{"compound": "HfSn3O8", "space_group": "Pmmm", "method": "PBE", "calculated minimum vertical band gap [eV]": 0.983}
{"compound": "GaAlP2", "space_group": "P-4m2", "system": "+1.5% [100] uniaxial strain, lateral dimensions fixed", "method": "PBE", "min. optical phonon freq. at Γ (imag. as negative) [cm⁻¹]": 124.3}
{"compound": "ZnOsAs2", "space_group": "R3m", "method": "PBEsol", "mean atomic volume [Å³/atom]": 21.2}
{"compound": "Heusler MnRh2Ge", "space_group": "Fm-3m", "method": "PW91", "magnetic moment [μB per atom]": 1.17, "expt.": "saturation moment per atom 1.07 μB (L2_1)"}
{"compound": "Cd5Se2Te3", "space_group": "Cm", "method": "WC", "hole effective mass mh* harmonically averaged over directions [m0]": 0.132}
{"compound": "CdSn3Zn2O6", "space_group": "P4mm", "method": "r2SCAN+rVV10", "ΔHf [eV per atom]": -1.20}
{"compound": "Sc2TaVO8", "space_group": "I-4", "method": "r2SCAN+D3(BJ)", "hole effective mass mh* harmonically averaged over directions [m0]": 2.196}
{"compound": "InGaS2", "space_group": "P-6m2", "method": "MACE-MPA-0+D3(BJ) (machine-learned potential)", "bulk modulus [GPa]": 37}
{"compound": "KScPBr", "space_group": "R3m", "method": "MACE-MPA-0 (machine-learned potential)", "G_VRH [GPa]": 18.48, "polycrystalline Young's modulus (Hill) [GPa]": 47.49, "elastic constant C11 [GPa]": 65.26, "elastic constant C12 [GPa]": 24.95, "elastic constant C13 [GPa]": 22.02, "elastic constant C33 [GPa]": 62.70}
{"compound": "Pb2TiSnO6", "space_group": "I4mm", "system": "under biaxial strain of +1.6% in the (001) plane, other dimensions fixed", "method": "PBEsol", "effective mass of electrons [m0]": 0.33}
{"compound": "InAlO3", "space_group": "R-3", "method": "MACE-MPA-0+D3(BJ) (machine-learned potential)", "elastic constant C44 [GPa]": 84.91, "Poisson's ratio νH in the Hill approximation": 0.299, "longitudinal sound speed in the polycrystalline material [km s⁻¹]": 7.327, "isotropic aggregate VS [km s⁻¹]": 3.923, "θD from elastic constants [K]": 593.5}
{"compound": "Cu2TiPd", "space_group": "P4/mmm", "method": "LDA", "remark": "doubtful: it includes the strain energy of another functional's geometry", "ΔHf [eV per atom]": -0.09}
{"compound": "NbN", "space_group": "Fm-3m", "method": "RPBE", "density of states N(E) averaged over approximately EF ± 0.2 eV [states/eV per atom]": 0.467, "Fermi-surface average of vF [10⁵ m/s]": 8.477, "G_VRH [GPa]": 119.6, "polycrystalline Young's modulus (Hill) [GPa]": 316.1, "elastic constant C11 [GPa]": 614.2, "elastic constant C12 [GPa]": 136.3, "expt.": "shear modulus 165 GPa (Voigt average of elastic constants measured by neutron scattering), Young's modulus 400 GPa (sound velocity), C11 608 GPa (295 K, neutron scattering), C12 134 GPa (295 K, neutron scattering)"}
{"compound": "Ge2ZrNbO6", "space_group": "Amm2", "method": "WC", "density of states N(E) averaged over approximately EF ± 0.2 eV [states/eV per atom]": 0.362}
{"compound": "beta-MoGe2", "method": "PBEsol", "remark": "without LO-TO splitting", "maximum zone-center phonon frequency (no LO-TO splitting) [cm⁻¹]": 268}
{"compound": "GeSi2", "space_group": "P3m1", "method": "PBE", "calculated electronic band gap [eV]": 0.58}